Computed values

C3BrN [P2_1/m, no. 11], under an applied pressure of 2 GPa
functional: HSE06+D3
unit cell dimension a: 4.951 angstrom
b lattice parameter: 5.908 angstrom
lattice parameter c: 5.911 angstrom
density ρ: 2.521 g cm⁻³
mean NN distance: 1.298 angstrom
minimum first-shell coordination distance d_min of C: 1.159 angstrom

cesium indium bromide CsInBr3 [Imm2, no. 44], (001)-plane biaxial strain: -4.5%
functional: r2SCANh
calculated direct gap Eg,dir: 3.635 eV

MgGeP2O8 [C2/m], -2% uniaxial strain along [001]
functional: PBEsol
lowest q = 0 optical phonon frequency ν_opt (minus sign if imaginary): 163.3 1/cm
relative permittivity εr (electronic contribution, averaged over directions): 3.144
mean long-wavelength refractive index: 1.773

magnesium vanadium telluride MgV2Te4 [C2/m, no. 12]
functional: SOGGA
largest local magnetic moment (spin contribution): 1.925 μ_B

lanthanum cobalt silicide LaCo2Si [R-3m, no. 166]
functional: MACE-MPA-0 (machine-learned potential)
enthalpy of formation: -0.48 eV/atom

Ag-Pt compound AgPt3 [Pmmm, no. 47]
functional: PET-MAD-S 1.6 (machine-learned potential)
cell volume per atom: 15.8 Å^3/atom
experimental value: AgPt3 (Pm-3m): volume 14.83 Å³/atom (diffraction)

Sc-Hf-Pt compound Sc2HfPt2 [P-3m1, no. 164]
functional: r2SCAN
cell volume per atom: 20.5 Å^3/atom

magnesium nickel oxide Mg3NiO4 [Pm-3m, no. 221], ε_[110] = -1.5%, uniaxial
functional: HSE06
density ρ: 4.456 g cm⁻³
mean NN distance: 2.082 angstrom
minimum first-shell coordination distance d_min of Mg: 2.082 angstrom
maximum distance from Mg to its first-shell neighbors: 2.103 angstrom
average strain perpendicular to the loading direction: 0.309 %

Cs2Zn2AsSb [P-6m2, no. 187]
functional: LDA
calculated electronic band gap: 0.00 eV

Ag2AlBS4 [I-4, no. 82], (001)-plane biaxial strain: -1.5%
functional: r2SCAN
lowest q = 0 optical phonon frequency ν_opt (minus sign if imaginary): 37.87 1/cm
relative permittivity εr (electronic contribution, averaged over directions): 6.096
mean long-wavelength refractive index: 2.469
Δn (ne − no): -0.077

MgTi2Cr [P4/mmm]
functional: SevenNet-0 (machine-learned potential)
enthalpy of formation: -0.11 eV/atom

AlBN2 [P3m1, no. 156]
functional: r2SCAN
unit cell dimension a: 2.857 angstrom
lattice parameter c: 4.648 angstrom
density ρ: 3.325 g cm⁻³
mean NN distance: 1.642 angstrom
minimum first-shell coordination distance d_min of Al: 1.796 angstrom
maximum distance from Al to its first-shell neighbors: 1.883 angstrom